According to N12, a neutral In-on-Ir antisite in SrIr<sub>2</sub>In<sub>9</sub> (P6/mmm) (relative to the pure elements, supercell of 36 atoms) (remark: doubtful: it includes the strain energy of another functional's geometry) has a formation enthalpy of 1.99 eV. As measured, YNiSn (Pnma) has a volume of 20.23 Å³/atom (diffraction). According to DFT (r2SCAN), YNiSn (P-62m) has a mean atomic volume of 19.8 A^3/atom. According to hybrid DFT (HSE06), TaPd (P4/mmm) has a near-Fermi-level density of states (DOS, window half-width ≈ 0.4 eV) of 0.584 states/eV per atom. At the DFT-PBEsol level, a neutral Ga-site vacancy in gallium sesquitelluride (Cm) (35-atom cell, Te-rich growth conditions) shows a formation enthalpy of 0.74 eV. According to DFT (LDA), the (010) surface of Mo2P3As (Cm) (6.3 Å film) (remark: doubtful: it includes the strain energy of another functional's geometry) has a specific surface energy of 2.56 J m-2. At the PET-OMAD-S (machine-learned potential) level, a substitutional Pd impurity at the Ti site in HfGa2-type TiAl<sub>2</sub> (substituted fraction x = 1/8) shows an energy of substitution of -0.01 eV. According to r2SCAN+SOC, a substitutional Ga impurity at the Si site (next to 4 C) in disilicon carbide (I-4m2) (substituted fraction x = 1/20) has a near-Fermi-level density of states (DOS, window half-width ≈ 0.4 eV) of 0.138 states/eV per atom. According to DFT (LDA), the (11-20) surface of ZrNb<sub>2</sub>MoN<sub>4</sub> (P3m1) (slab thickness = 7.5 Å) has a near-Fermi-level density of states (DOS, window half-width ≈ 0.2 eV) of 0.526 states/eV per atom. At the MACE-MPA-0+D3(BJ) (machine-learned potential) level, a 2D sheet of SnSe<sub>5</sub> (C2/m) (1L nanosheet) shows an enthalpy of formation of -0.04 eV per atom. According to hybrid DFT (HSE06), the (001) surface of Ti<sub>3</sub>Ga<sub>2</sub>N (P4<sub>1</sub>32) (slab thickness = 10.2 Å) has an electron work function of 3.81 eV. At the hybrid DFT (HSE06) level, the (11-20) surface of MgHg2ZnS4 (R3m) (10.1 Å film) shows an avg. NN distance r<sub>NN</sub> of 2.397 Å, a slab thickness between the outermost nuclei of 8.674 Å and a smallest interatomic separation of 2.278 Å. At the AK13 level, a substitutional B impurity at the C site (site 2 of 4) in NaTCM (P-1) (12.5% B doping) (remark: doubtful: the moment doesn't fit the electron count, so bands are partly filled on this k-mesh) shows a net spin magnetisation per cell of 0.874 Bohr magnetons and a largest atomic spin magnetic moment of 0.387 Bohr magnetons.